Computed values

Crystal  Space group  System  Method  Volume [Å³/atom]  experiment
KAu₅  P6/mmm  -  GGA-PBEsol  20.8  volume = 20.75 Å³/atom (diffraction)
Ca₄Cd₂As₂Te₃  P-3m1  -  r²SCAN+rVV10  28.1  -
YSc₃O₆  Ia-3  -  r²SCAN  12.6  -
HgGaS₂Cl  P2₁  -  r²SCAN+rVV10  23.8  -
Pt₄Cu₄Be₈H  P4mm  nonmagnetic calculation  r²SCAN  10.2  -
MgBeSi2P4  I-4  -  r²SCAN  18.7  -
BiMg₃I₃  I4₁32  -  r²SCAN+rVV10  38.5  -
LaLu(BO₃)₂  R-3  -  r²SCAN  12.6  -
V₂OF₈  Cc  -  r²SCAN+U+rVV10  12.1  -
barium aluminum niobate  P-3m1  -  r²SCAN  13.1  -
Co₈Ni₈Ga₁₆H  I4mm  nonmagnetic calculation  r²SCAN  11.5  -
Nb₃Sb₂Te₅  I-43m  -  r²SCAN+rVV10  23.9  -
Mg2Sn3O8  P-1  -  r²SCAN  11.7  -
RbNi₂AlO₆  R-3  -  r²SCAN+U  13.6  -
BeSiP₂  P-4m2  -  r²SCAN  16.6  -
Al₃₁Bi₂Sb₁₅As₁₆  P1  -  HSEsol  25.8  -